1. TiAlCu2 (P4/nmm, #129): optPBE-vdW cell volume per atom 14.1 Å^3/atom [observed: TiAlCu2 (Fm-3m): volume 13.66 Å³/atom (diffraction)]
2. post-perovskite magnesium metasilicate: DFT-HSE06 cell volume per atom 8.1 Å^3/atom [observed: MgSiO3 (Pbca): volume 10.39 Å³/atom (diffraction)]
3. HfZr2TiO8 (P-42m), -0.5% biaxial strain in the (100) plane: DFT-r2SCAN cell volume per atom 10.8 Å^3/atom
4. Be4CdTe5 (I-4m2, #119): TPSS cell volume per atom 25.1 Å^3/atom
5. BaRuAsO6 (P312, #149): BLYP (remark: not the ground state) cell volume per atom 15.6 Å^3/atom
6. CaGa3 (Pm-3m, #221): MACE-MPA-0 (machine-learned potential) cell volume per atom 20.5 Å^3/atom
7. Al7As5Sb2 (I-4m2, #119): GFN1-xTB (tight binding) cell volume per atom 22.7 Å^3/atom
8. Ti2RuAl5 (Cmmm, #65): DFT-PBEsol cell volume per atom 14.9 Å^3/atom
9. 2H-CuAlO2 (P63/mmc), -4.5% uniaxial strain along [1-100]: DFT-r2SCAN cell volume per atom 9.6 Å^3/atom [observed: unstrained CuAlO2 (P63/mmc): volume 9.99 Å³/atom (diffraction)]
10. Rh2PdZn3 (P4/mmm), at 8 GPa: PET-OMAD-S (machine-learned potential) cell volume per atom 12.7 Å^3/atom
11. CsAgHfF6 (P312, #149): PET-OMat-S (machine-learned potential) cell volume per atom 22.8 Å^3/atom
12. ScHfCu4 (P4/mmm, #123): DFT-r2SCAN cell volume per atom 14.9 Å^3/atom
13. RbNaMg2Sb2 (P4mm, #99): TPSS cell volume per atom 32.8 Å^3/atom
14. Rb3NbSeTe3 (R3m), +2.4% biaxial strain in the (0001) plane: DFT-PBEsol cell volume per atom 41.2 Å^3/atom
15. Mg3PbSe4 (I-42m, #121): rMS-RPBEl cell volume per atom 30.2 Å^3/atom
16. Cs2SrZnBi2 (P-4m2, #115): LAK cell volume per atom 44.9 Å^3/atom
17. LiCa4Al3N6 (Im-3m, #229): DFT-HSE06 cell volume per atom 16.0 Å^3/atom
18. HfNb2N (P4/nmm, #129), +1% biaxial strain in the (001) plane: DFT-r2SCAN cell volume per atom 15.2 Å^3/atom
19. MoPtNi2 (I4/mmm, #139): WC cell volume per atom 12.8 Å^3/atom
20. Sr4BiAs (Cmcm, #63): PBEsol0 cell volume per atom 35.0 Å^3/atom
21. L21 ZrNi2Al: optB88-vdW cell volume per atom 14.3 Å^3/atom
22. lanthanum niobate (F-43m, #216): vdW-DF3-opt1 cell volume per atom 35.7 Å^3/atom [observed: LaNbO4 (C2/c): volume 13.85 Å³/atom (diffraction)]
23. NbVAu2 (P4/mmm, #123), -1.5% biaxial strain in the (110) plane: optPBE-vdW cell volume per atom 16.6 Å^3/atom
24. TiVN (P4/mmm, #123): DFT-PBEsol cell volume per atom 11.2 Å^3/atom
25. MgCd5Se6 (R3, #146): DFT-PBEsol cell volume per atom 27.8 Å^3/atom
26. K2ZnZrS4 (P2/m): vdW-DF3-opt1 cell volume per atom 22.1 Å^3/atom
27. Ca3In2Al (Cmmm, #65): PET-MAD-S 1.6 (machine-learned potential) cell volume per atom 27.4 Å^3/atom
28. Na4ZnAs2 (R-3m, #166), -0.8% biaxial strain in the (0001) plane: DFT-PBEsol cell volume per atom 26.2 Å^3/atom
29. SrCuO2 (Cmcm, #63), at 5 GPa: optB88-vdW cell volume per atom 14.0 Å^3/atom
30. Sn5GeSi3C (Cm, #8): DFT (LDA) cell volume per atom 24.4 Å^3/atom
31. SrMgAl4 (Cmmm, #65): SevenNet-l3i5 (machine-learned potential) cell volume per atom 22.3 Å^3/atom
32. pyrite-type silica, at 1.5 GPa: DFT-HSE06 cell volume per atom 7.2 Å^3/atom [observed: SiO2 (P3121) at ambient pressure: volume 12.62 Å³/atom (diffraction)]